Simulation summary

Task: estimate the r²SCAN result for In3P2As (I-4m2) (+0.8% equibiaxial strain in (100)).
Answer: lattice parameter c 18.04 Å, crystal density 4.947 g/cm3, mean distance to the closest neighbouring atom 2.584 Å, shortest As–neighbor distance in the first coordination shell 2.630 Å, distance from arsenic to the furthest atom in its first coordination sphere 2.637 Å and perpendicular strain ε_⊥ along the (100) normal -0.530 %

Q: What does MACE-MPA-0 (machine-learned potential) give for Os6Al2C (P4/mmm)?
A: The enthalpy of formation is 0.26 eV atom⁻¹.

Q: What does GFN1-xTB (tight binding) give for CV2 (P-3m1) (+0.75% equibiaxial strain in (0001))?
A: The atomic volume is 10.9 Å³ per atom.
Experiment gives unstrained CV2 (Pbcn) a volume of 10.99 Å³/atom (diffraction).

Task: estimate the PBEsol result for AgBiO2 (P4mm) (external pressure of 4.5 GPa).
Answer: atomic volume 14.0 Å³ per atom